First-principles data

[r²SCAN] CrTaO4 (Cmmm), -3% biaxial strain in the (001) plane, other dimensions held: magnetic moment = 0.50 μ_B/atom
[HSE06] TiCl2 (P-3m1) (remark: doubtful): magnetic moment = 0.08 μ_B/atom
[LAK] MnGeO4 (Cmmm, no. 65) (remark: not the ground state): magnetic moment = 0.50 μ_B/atom
[PBE+U] silver nickel tungsten oxide AgNiW2O8 (C2/c, no. 15): magnetic moment = 0.18 μ_B/atom
[BLYP] BeMnSeS (Pmm2, no. 25) (remark: not the ground state): magnetic moment = 1.25 μ_B/atom
[GGA-PBEsol] post-perovskite calcium iridate, at 8 GPa (remark: doubtful): magnetic moment = 0.10 μ_B/atom; vs experimental value: CaIrO3 (Cmcm) at ambient pressure: saturation moment per atom = 0.008 μB (polycrystal, 5 K, SQUID magnetometry)
[GGA-PBE] Ba2CuTeO6 (I4/m), on the lattice of Sr2CuTeO6: magnetic moment = 0.10 μ_B/atom
[r2SCANh] TlMnF3 (Pm-3m), +2.25% uniaxial strain along [001], other dimensions held: magnetic moment = 0.00 μ_B/atom
[PBE+U] EuAuIn4 intermetallic (Cmcm, no. 63): magnetic moment = 1.18 μ_B/atom
[LDA] Co2B (dicobalt boride) (I4/mcm, no. 140), on the lattice of Mo2B: magnetic moment = 0.88 μ_B/atom; vs experimental value: unstrained Co2B (Al2Cu type, I4/mcm): saturation moment per atom = 0.507 μB (bulk magnetic measurements)
[LAK] LaMnGa2 (P4/mmm): magnetic moment = 0.90 μ_B/atom
[GGA-PBE] TaMoN2 (P4/mmm), on the lattice of TaNbN2: magnetic moment = 0.00 μ_B/atom
[LAK] Mn2SeTe (P-6m2), -3.6% uniaxial strain along [0001]: magnetic moment = 0.00 μ_B/atom
[HSE06] cesium sodium cobalt fluoride Cs2NaCoF6 (Fm-3m, no. 225): magnetic moment = 0.40 μ_B/atom
[RPBE] Co3NiCu3Zn intermetallic (P-6m2, no. 187), at 2 GPa: magnetic moment = 0.62 μ_B/atom
[GGA-PBE] scandium hafnium cobalt germanide Sc2Hf2Co4Ge7 (I4/mmm, no. 139): magnetic moment = 0.00 μ_B/atom
[MS2] TiWCo4 (F-43m): magnetic moment = 0.96 μ_B/atom
[PBE+U] MnAsO4F (Pnma, no. 62): magnetic moment = 0.43 μ_B/atom
[r²SCAN] LuTmIn2 intermetallic (Fm-3m, no. 225): magnetic moment = 0.38 μ_B/atom
[WC] MnFe7 intermetallic (Cmmm, no. 65), +0.5% biaxial strain in the (010) plane: magnetic moment = 1.99 μ_B/atom
[LDA (VWN)] iron nickel boride FeNiB (Ima2, no. 46), +1.2% biaxial strain in the (001) plane: magnetic moment = 0.64 μ_B/atom
[PW91] iron cobalt boride FeCoB2 (P21/m, no. 11): magnetic moment = 0.25 μ_B/atom
[LDA] cobalt aluminum silicide Co4Al3Si (R3, no. 146), +0.8% biaxial strain in the (0001) plane: magnetic moment = 0.21 μ_B/atom
[GGA-PBE] CrCl3, sheet, on the lattice of CrBr3: magnetic moment = 0.75 μ_B/atom
[r²SCAN] Mn3SnAs (R-3m) (remark: not the ground state): magnetic moment = 0.00 μ_B/atom
[GGA-PBE] FeZnPBr (Pm, no. 6), +1.6% biaxial strain in the (100) plane: magnetic moment = 0.00 μ_B/atom
[GGA-PBE] molybdenum vanadium selenide MoVSe4, 2D form: magnetic moment = 0.13 μ_B/atom
[PW91] B2 NiMn (Pm-3m), -4.5% uniaxial strain along [111]: magnetic moment = 2.15 μ_B/atom
[PBE+U] sodium nickel tin oxide NaNiSn3O8 (Cm, no. 8): magnetic moment = 0.08 μ_B/atom
[RPBE] cubic vanadium(II) oxide (remark: not the ground state): magnetic moment = 1.30 μ_B/atom
[GGA-PBEsol] hafnium zirconium vanadium nitride HfZrVN3 (Imm2, no. 44), +1% biaxial strain in the (001) plane: magnetic moment = 0.21 μ_B/atom
[AM05] cesium cobalt fluoride Cs3CoF6 (Fm-3m, no. 225) (remark: not the ground state): magnetic moment = 0.40 μ_B/atom